Calculated properties

Cs2SF4Cl2 in I4/m; GW (G0W0@r2SCAN); calculated E_g^dir 4.656 eV
In2Cu2S3Te in C2, +3.6% [100]/[010] shear strain; M05-2X; calculated E_g^dir 3.562 eV
SnPb3S4 in R-3m, in the unit cell of Pb3SnSe4; TASK; calculated E_g^dir 1.495 eV
GaBaPO in P3m1; DFT-PBEsol; calculated E_g^dir 1.667 eV
c-boron monophosphide, -2.4% strain along the [001] axis, no transverse cell relaxation; GFN1-xTB (tight binding); calculated E_g^dir 2.947 eV [measured: BP (F-43m): smallest direct gap 4.25 eV (film, photo- and electroreflectance)]
Al2InP3 in I-4m2, +3% strain along the [001] axis, no transverse cell relaxation; GLLB-SC; calculated E_g^dir 2.975 eV
magnesium silicon diphosphide (MgSiP2) in Pna21; TASK; calculated E_g^dir 2.930 eV [measured: MgSiP2 (chalcopyrite, I-42d): band gap 2.34 eV (UV-vis-NIR transmittance)]
AgY2NaSe4 in P2/m, -3% strain along the [010] axis, no transverse cell relaxation; rev-vdW-DF2; calculated E_g^dir 1.729 eV
AlB2N3 in Cmc21, P = 4 GPa; GW (G0W0@r2SCAN); calculated E_g^dir 6.533 eV
YCuMo2O8 in P-1; DSH; calculated E_g^dir 2.636 eV
ZnNaSH in R-3m; rev-vdW-DF2; calculated E_g^dir 2.571 eV
chalcopyrite silver aluminum ditelluride, P = 2 GPa; DFT-HSE06; calculated E_g^dir 2.237 eV [measured: AgAlTe2 (I-42d) at ambient pressure: band gap 2.35 eV]
Al6InN7 in R3m; DFT-HSE06; calculated E_g^dir 2.532 eV
ilmenite-type ZnTiO3 in R-3; DFT (LDA); calculated E_g^dir 3.047 eV [measured: band gap 3.1 eV]
SnHgAg2S3Se in Cm, +2% strain along the [010] axis, no transverse cell relaxation; DFT-r2SCAN; calculated E_g^dir 0.176 eV
SnCu2Br6 in R-3, P = 4 GPa; vdW-DF3-opt1; calculated E_g^dir 0.248 eV
AlInCuLiTe4 in I-4; DFT-r2SCAN; calculated E_g^dir 1.563 eV
rhombohedral germanium(II) telluride, +0.5% [1-100] uniaxial strain; DFT-HSE06; calculated E_g^dir 1.024 eV; E_strain 0.143 meV atom⁻¹; σ_uniaxial (tensile > 0) 0.336 GPa
zinc-blende cadmium monoxide; TPSSh; calculated E_g^dir 0.489 eV [measured: CdO (Fm-3m): smallest direct gap 2.35 eV (295 K)]
C in Fd-3m, +1.12% shear strain between [001] and [110]; DFT (LDA); calculated E_g^dir 5.443 eV [measured: unstrained C (diamond, Fd-3m): smallest direct gap 7.3 eV (Γ25'v to Γ15c)]
α-AgGaO2 in R-3m; vdW-DF-C09; calculated E_g^dir 1.675 eV [measured: AgGaO2 (Pna21): band gap 2.19 eV (powder)]
TlK2CsCl4 in P2/m; HISS; calculated E_g^dir 5.556 eV; modulus of rigidity (Hill average) 8.39 GPa; E_VRH 21.63 GPa; Voigt-Reuss-Hill Poisson ratio ν_VRH 0.290; longitudinal sound speed in the polycrystalline material 2.914 km s⁻¹; aggregate shear-wave velocity V_S 1.585 km s⁻¹
indium gallium zinc oxide (InGaZnO4) in R3m, +1.5% strain along the [1-100] axis, no transverse cell relaxation; DFT-HSE06; calculated E_g^dir 2.921 eV [measured: unstrained InGaZnO4 (R-3m): band gap 3.27 eV (powder, optical gap)]
NaAsTe2 in R-3m; r2SCANh; calculated E_g^dir 1.717 eV